Calculated properties

RuFe3Si4 [R3] ((0001) biaxial strain, ε = +0.5%) was studied in PET-OMat-S (machine-learned potential), where its minimum optical phonon frequency ω_min at the Γ point (imaginary modes negative) equals 180.4 cm⁻¹.

Rb3Na2Br5 [I4/mmm] was studied in RPBE, where its cell volume per atom equals 40.8 Å3/atom.

Within r2SCAN, Ti4In2SiO [P-3m1] is found to have a calculated E_g of 0.00 eV.

TiWO5 [I4mm] was studied in LDA (remark: doubtful), where its average high-frequency dielectric constant equals 5.548 and its polarization-averaged long-wavelength refractive index equals 2.355.

Within LDA+SOC, 1T-tin diselenide [P-3m1] is found to have a cell volume per atom of 24.7 Å3/atom. When it is measured, the volume is 25.64 Å³/atom (diffraction).

Within PBEsol, TiMoSi4 [Amm2] is found to have a near-Fermi-level density of states (DOS, window half-width ≈ 0.2 eV) of 0.614 states/eV per atom.

Al4As3Sb [Cm] was studied in SevenNet-l3i5+D3(BJ) (machine-learned potential) (remark: without LO-TO splitting), where its highest-frequency Γ mode without LO–TO splitting equals 351 cm⁻¹.

Si3C [P-4m2] was studied in r2SCAN, where its cell volume per atom equals 14.7 Å3/atom.

Within SCAN, Fe4MgPb [P-6m2] (at 10 GPa) is found to have a magnetic moment per atom of 1.72 Bohr magnetons per atom.

BaCaHf2O6 [I-42m] (under 1.5 GPa) was studied in PBEsol, where its calculated minimum direct band gap equals 4.142 eV.

Within PBEsol, ZrTi5N6 [C2/m] (-1.2% uniaxial strain along [010]) is found to have a near-Fermi-level density of states (DOS, window half-width ≈ 0.4 eV) of 0.392 states/eV per atom, a strain energy of 1.902 meV/atom and an axial stress under uniaxial loading (tensile positive) of -5.371 GPa.

Na2Mg3Te4 [P-43m] was studied in PET-OMAD-S (machine-learned potential), where its minimum optical phonon frequency ω_min at the Γ point (imaginary modes negative) equals 51.02 cm⁻¹.

Within HSE03, a 2D sheet of HfTiS2Se2 (in-plane strain: +0.8%, biaxial) is found to have a calculated E_g of 0.82 eV.

Ti3C2Al [P63/mmc] was studied in PBE, where its near-Fermi-level density of states (DOS, window half-width ≈ 0.4 eV) equals 0.319 states/eV per atom.

SnGe4SeTe4 [Cm] ((010) biaxial strain, ε = +1%) was studied in PBE (remark: doubtful), where its average electron effective mass equals 0.28 m_e.

H2SnMoO6 [R-3] was studied in r2SCAN (remark: doubtful), where its average electron effective mass equals 1.12 m_e.

Within PBEsol, Y2PtZn [P4/mmm] ((001) biaxial strain, ε = -0.5%) is found to have a minimum optical phonon frequency ω_min at the Γ point (imaginary modes negative) of 87.63 cm⁻¹.

Within rev-vdW-DF2, Sn3Nb3C4Ge2 [P3m1] is found to have a D_calc of 6.280 g cm⁻³, a mean nearest-neighbour (NN) spacing of 2.213 Å, an a of 3.407 Å, a c-axis lattice parameter of 21.78 Å and a mean distance between the Nb site and its first-shell neighbors of 2.069 Å.

SnGe [P2/c] was studied in r2SCAN, where its a equals 3.083 Å, its lattice constant b equals 7.832 Å, its c-axis lattice parameter equals 4.126 Å, its D_calc equals 6.856 g cm⁻³, its mean nearest-neighbour (NN) spacing equals 2.742 Å and its interaxial angle β in the conventional cell equals 111.5 degrees.

CuBi [P63/mmc] (ε_[1-100] = +3.6%, uniaxial) was studied in PBE, where its near-Fermi-level density of states (DOS, window half-width ≈ 0.2 eV) equals 0.434 states/eV per atom, its mean magnitude of the group velocity on the Fermi surface equals 8.156 10⁵ m/s, its strain energy equals 5.178 meV/atom and its axial stress under uniaxial loading (tensile positive) equals 2.236 GPa.

4H-zinc sulfide (P63mc configuration 1 prior to optimization) was studied in HSE06, where its calculated minimum direct band gap equals 3.441 eV. In experiments on ZnS (P63mc), the band gap is 3.85 eV (4H).

Within PBEsol, rutile germanium dioxide [P42/mnm] ((001) biaxial strain, ε = -1.2%) (remark: without LO-TO splitting) is found to have a highest-frequency Γ mode without LO–TO splitting of 840 cm⁻¹. Experiment gives unstrained GeO2 (rutile-type, P42/mnm) a highest zone-centre phonon of 873 cm⁻¹ (300 K, micro-Raman spectroscopy).

CsFeZrO4 [Imm2] was studied in r2SCAN, where its largest local magnetic moment (spin contribution) equals 3.960 μB.

Within PBEsol, Cr2O3S3 [Cmmm] is found to have a D_calc of 3.206 g cm⁻³, a mean nearest-neighbour (NN) spacing of 1.947 Å, an a of 8.393 Å, a lattice constant b of 8.814 Å, a c-axis lattice parameter of 3.475 Å and a mean bond length between the Cr site and its 3 nearest neighbours of 1.731 Å.